Calculated properties

Within PBEsol on HSE06 bands + SOC, zinc-blende CdTe [F-43m] (at 3 GPa) (remark: doubtful) is found to have an electron mobility at 300 K (mean over directions) of 1368 cm²/(V s) and a hole mobility at 300 K (mean over directions) of 133.8 cm²/(V s). Measurements on CdTe (F-43m) at ambient pressure find an electron mobility of 1100 cm²/(V s) (maximum value) and a hole mobility of 100 cm²/(V s) (295 K). Within PBEsol, TiNbCN [R3m] is found to have a density of states within about 0.2 eV of the Fermi level of 0.339 states/eV per atom, a mean Fermi velocity of 6.430 10⁵ m/s, a Drude plasma energy (mean over directions) of 6.534 eV, a Drude plasma energy (in the basal plane) of 7.099 eV, a Drude plasma energy (along c) of 5.223 eV and a resistivity times mean free path, ρλ (mean over directions) of 8.367 10⁻¹⁶ Ω m². Within PET-OMAD-S (machine-learned potential), cubic boron monoarsenide is found to have a bulk modulus of 134 GPa. Measurements on BAs (F-43m) find a bulk modulus of 148 GPa (cubic). Zr3MoN4 [P-6m2] was studied in SevenNet-0 (machine-learned potential), where its elastic constant C44 equals 76.75 GPa, its Poisson's ratio (Hill average) equals 0.353, its longitudinal speed of sound in a polycrystal equals 6.747 km/s, its transverse speed of sound in a polycrystal equals 3.220 km/s and its elastic Debye temperature equals 475.5 K. Within PBEsol, TaWSi [P3m1, #156] is found to have a density of states within about 0.2 eV of the Fermi level of 0.572 states/eV per atom, a mean Fermi velocity of 5.127 10⁵ m/s, a Drude plasma energy (mean over directions) of 5.109 eV, a Drude plasma energy (in the basal plane) of 4.918 eV, a Drude plasma energy (along c) of 5.471 eV and a resistivity times mean free path, ρλ (mean over directions) of 10.78 10⁻¹⁶ Ω m². CuAu-ordered Ga0.5Al0.5As [P-4m2, #115] (-0.8% uniaxial deformation along [001]) was studied in AM05 (remark: doubtful), where its electron effective mass equals 0.08 electron masses. WC-type zirconium monosulfide [P-6m2, #187] was studied in GFN1-xTB (tight binding), where its calculated band gap equals 0.00 eV. Experiment gives ZrS (NaCl type, Fm-3m) a band gap of 0 eV (a metal, no gap). CaPd2Si2 [I4/mmm] was studied in AM05, where its density of states within about 0.2 eV of the Fermi level equals 0.528 states/eV per atom. HfTaC2 [P4/nmm, #129] (in the unit cell of HfZrC2) was studied in r2SCAN, where its calculated band gap equals 0.00 eV. CrB-type niobium monoboride was studied in PET-OMAD-S (machine-learned potential), where its volume equals 11.2 Å³ per atom. In experiments on it, the volume is 11.39 Å³/atom (diffraction). CaCAs2 [R-3m, #166] was studied in PET-OMat-S (machine-learned potential) (remark: without LO-TO splitting), where its highest zone-center phonon equals 1086 cm⁻¹. ordered Ga0.5In0.5N [P3m1, #156] was studied in GW (G0W0@PBE), where its calculated smallest direct gap equals 0.990 eV. In the lab, Ga0.5In0.5N (alloy, wurtzite, P63mc) shows a band gap of 1.75 eV (film, 295 K, optical absorption). Within HSE06, RbScS2 [R-3m, #166] is found to have a calculated band gap of 2.75 eV. AuGa2 [Fm-3m] (-1.5% biaxial strain in the (001) plane) was studied in PBEsol, where its density equals 10.01 g/cm³, its mean distance to the nearest neighbour equals 2.628 Å, its shortest distance from Au to its first shell of neighbours equals 2.628 Å, its longest distance from Au to its first shell of neighbours equals 2.628 Å and its strain normal to the (001) plane equals 2.100 %. ordered CdS0.5Te0.5 [R-3m, #166] was studied in PBEsol, where its density equals 6.837 g/cm³, its mean distance to the nearest neighbour equals 2.808 Å, its lattice constant a equals 4.008 Å, its lattice constant c equals 20.13 Å and its mean distance from the Cd site to its 6 nearest neighbours equals 2.862 Å. Li4Zn4P3N [P-43m, #215] was studied in PBEsol, where its density equals 3.932 g/cm³, its mean distance to the nearest neighbour equals 2.244 Å, its lattice constant a equals 5.510 Å, its mean distance from P to its 8 nearest neighbours equals 2.447 Å and its mean distance from N to its 8 nearest neighbours equals 2.231 Å.